{"formula": "γ-P3N5", "case": "P = 8 GPa", "xc": "PET-OMat-S (machine-learned potential)", "volume [Å3/atom]": 9.0, "experiment": "P3N5 (Imm2) at ambient pressure: volume = 9.25 Å³/atom (diffraction)"}
{"formula": "Ti2MoGa2", "sg": "C2/m", "xc": "r2SCAN+SOC", "volume [Å3/atom]": 15.6}
{"formula": "rhombohedral CsBiSe2", "sg": "R3m", "xc": "r2SCAN meta-GGA", "volume [Å3/atom]": 34.3}
{"formula": "orthorhombic RbBe3ZnPAs2", "sg": "Pmm2", "xc": "PBEsol+D3(BJ)+U", "volume [Å3/atom]": 17.0}
{"formula": "cubic Rb2LiIrO6", "sg": "Fm-3m", "xc": "vdW-DF-cx", "volume [Å3/atom]": 13.7}
{"formula": "orthorhombic Cu4TiTe2S2", "sg": "Fmm2", "xc": "r2SCAN meta-GGA", "volume [Å3/atom]": 20.4}
{"formula": "tetragonal NaAg4Cl5", "sg": "I4/mmm", "xc": "PBEsol+D3(BJ)", "volume [Å3/atom]": 19.8}
{"formula": "tetragonal HgTe", "sg": "P4_2/mnm", "xc": "r2SCAN+rVV10", "volume [Å3/atom]": 37.0, "experiment": "HgTe (F-43m): volume = 33.50 Å³/atom (diffraction)"}
{"formula": "Cs2NaInH6", "sg": "Fm-3m", "case": "at 3 GPa", "xc": "r2SCAN meta-GGA", "volume [Å3/atom]": 15.7}
{"formula": "rhombohedral Ca3Al2S6", "sg": "R3", "xc": "DFT-LDA", "volume [Å3/atom]": 23.2}
{"formula": "monoclinic KBiO2", "sg": "C2/c", "xc": "r2SCAN+D3(BJ)", "volume [Å3/atom]": 18.5, "experiment": "volume = 18.92 Å³/atom (diffraction)"}
{"formula": "fluorite-type CoSi2", "sg": "Fm-3m", "case": "-2% uniaxial strain along [111]", "xc": "DFT (PBEsol)", "volume [Å3/atom]": 12.4, "experiment": "unstrained CoSi2 (Fm-3m): volume = 12.87 Å³/atom (diffraction)"}
{"formula": "monoclinic Ca2HfZrSb4", "sg": "P2/m", "xc": "vdW-DF2", "volume [Å3/atom]": 30.4}
{"formula": "hexagonal MgZnO2", "sg": "P6_3mc", "case": "P = 6 GPa", "xc": "r2SCAN meta-GGA", "volume [Å3/atom]": 11.4}
{"formula": "hexagonal CaAgBi", "sg": "P6_3mc", "xc": "GAM", "remark": "doubtful: it relaxed to a cell whose proportions differ from the given one's by over 8%", "volume [Å3/atom]": 29.0}
{"formula": "triclinic CsSiSe3", "sg": "P-1", "xc": "DFT (PBEsol)", "volume [Å3/atom]": 31.6}
{"formula": "double perovskite MgLa2GeO6", "case": "uniaxial strain ∥ [11-20]: +3%", "xc": "r2SCAN meta-GGA", "volume [Å3/atom]": 11.9}
{"formula": "orthorhombic In4NAs3", "sg": "Amm2", "xc": "HISS", "volume [Å3/atom]": 24.2}
{"formula": "monoclinic C4O6", "sg": "P2_1/c", "case": "P = 4 GPa", "xc": "r2SCAN+D3(BJ)", "volume [Å3/atom]": 9.5}
{"formula": "monoclinic Cs2KIn2I5", "sg": "C2/m", "xc": "DFT-LDA", "volume [Å3/atom]": 43.8}
{"formula": "monoclinic Na2AcYS4", "sg": "P2/m", "xc": "r2SCAN+D3(BJ)", "volume [Å3/atom]": 24.5}
{"formula": "monoclinic Zn2GaAl", "sg": "C2/m", "case": "P = 12 GPa", "xc": "MACE-MPA-0 (machine-learned potential)", "volume [Å3/atom]": 14.4}
{"formula": "cubic Y2CuAu", "sg": "Fm-3m", "xc": "MS0", "volume [Å3/atom]": 21.9}
{"formula": "hexagonal AuF3", "sg": "P6_322", "xc": "DFT (PBEsol)", "volume [Å3/atom]": 14.4}